Simulation summary

formula & symmetry & case & functional & remark & result & experimental value \\
\hline
Ba$_{2}$OS & R-3m & +1% (0001) biaxial strain & rSCAN & - & calculated energy gap 2.33 eV & - \\
Ga$_{2}$AlAs$_{3}$ & I-4m2 & uniaxial strain ∥ [110]: +3%, transverse dimensions constant & HSE06@PBE & - & calculated minimum vertical band gap 1.015 eV & - \\
MgZnO$_{2}$ & R-3m & [0001] axis strained uniaxially by -3% & GGA-PBEsol & - & energy relative to the unstrained structure 7.448 meV per atom; σ$_{uniaxial}$ (tensile > 0) -8.040 GPa & - \\
Ca2PbSnO6 & P4/mmm & - & GGA-PBE & doubtful & electronic density of states near the Fermi level (within about 0.2 eV) 0.012 states/eV per atom & - \\
potassium metaniobate & P4mm & [110] axis strained uniaxially by -0.75% & r²SCAN & - & V/N 13.0 Å3/atom & unstrained KNbO3 (P4mm): volume 12.98 Å³/atom (diffraction) \\
ScGaAl$_{2}$O$_{6}$ & R3 & +1.5% (0001) biaxial strain & r²SCAN & - & calculated energy gap 4.55 eV & - \\
C15 ScNi$_{2}$ & - & +1% (001) biaxial strain & GGA-PBE & - & electronic density of states near the Fermi level (within about 0.2 eV) 0.785 states/eV per atom; energy relative to the unstrained structure 1.583 meV per atom; avg. in-plane stress (+ = tension) 1.802 GPa & - \\
Cd2SSe & P3m1 & +0.8% biaxial strain in the (10-10) plane & GGA-PBE & - & lattice parameter c 28.24 Å; D$_{calc}$ 4.955 g/cm^3; average nearest-neighbor distance 2.610 Å; minimum first-shell distance around Cd 2.581 Å; largest Cd–ligand distance in the first coordination shell 2.700 Å; ε$_{⊥}$ (normal to the (10-10) plane) -0.837 % & - \\
TeMoO$_{6}$ & P4/mbm & at 15 gigapascals & r²SCAN & doubtful & electron effective mass m* 0.19 m_0 & - \\
Ni2AuAg & Pmm2 & - & GGA-PBE & doubtful: it includes the strain energy of another functional's geometry & ΔH$_{f}$ 0.26 eV atom⁻¹ & - \\
lead zirconium oxide & Amm2 & - & GGA-PBEsol & - & lowest optical-branch frequency at the BZ center (negative for an imaginary mode) -71.76 cm-1 & - \\
BaCaTi$_{2}$O$_{6}$ & P4/mmm & - & MACE-MPA-0 (machine-learned potential) & - & V/N 12.4 Å3/atom & - \\
Zn3S2Se & P3m1 & +3.6% biaxial strain in the (0001) plane & MACE-MPA-0 (machine-learned potential) & - & V/N 22.5 Å3/atom & - \\
HfZrTiS6 & P3m1 & - & r2SCAN+rVV10 & - & calculated energy gap 0.00 eV & - \\
cesium strontium iodide & Pm-3m & - & AM05 & - & polycrystalline shear modulus in the Voigt-Reuss-Hill approximation 6.89 GPa; Young's modulus (Voigt–Reuss–Hill average) 18.17 GPa; elastic tensor component C$_{11}$ 39.89 GPa; elastic tensor component C$_{12}$ 5.04 GPa; elastic tensor component C$_{44}$ 3.28 GPa & - \\
PbSi$_{4}$CGe$_{4}$ & Imm2 & - & r²SCAN & - & largest C–ligand distance in the first coordination shell 2.078 Å & - \\
InScO$_{3}$ & C2/m & - & GGA-PBEsol & - & V/N 12.7 Å3/atom & - \\
Ga$_{3}$Al$_{3}$P$_{5}$As & P3m1 & - & GFN1-xTB (tight binding) & - & elastic tensor component C$_{44}$ 24.83 GPa & - \\
Li$_{2}$TaSbO$_{6}$ & R3 & - & LDA & - & lowest optical-branch frequency at the BZ center (negative for an imaginary mode) 173.9 cm-1 & - \\
TiTaNb$_{2}$Ru$_{8}$ & R3m & - & GGA-PBEsol & - & electronic density of states near the Fermi level (within about 0.4 eV) 1.156 states/eV per atom & - \\
GaAl$_{2}$BN$_{4}$ & Pm & - & LAK & - & harmonic mean of the directional hole effective masses 0.764 m_0 & - \\
Sc$_{3}$Ga$_{2}$AlN$_{6}$ & Cm & +1.6% equibiaxial strain in (100), other strain components zero & SevenNet-l3i5 (machine-learned potential) & - & energy relative to the unstrained structure 7.531 meV per atom; avg. in-plane stress (+ = tension) 5.824 GPa & - \\
CaPt2 & Fd-3m & on the lattice of CaAl2 & GGA-PBEsol & - & electronic density of states near the Fermi level (within about 0.2 eV) 0.730 states/eV per atom; polycrystalline shear modulus in the Voigt-Reuss-Hill approximation 38.26 GPa; Young's modulus (Voigt–Reuss–Hill average) 97.69 GPa; elastic tensor component C$_{11}$ 113.9 GPa; elastic tensor component C$_{12}$ 52.45 GPa; elastic tensor component C$_{44}$ 44.27 GPa & - \\
BiAlS$_{3}$ & P2$_{1}$/m & - & AM05 & - & electron effective mass m* 0.40 m_0 & - \\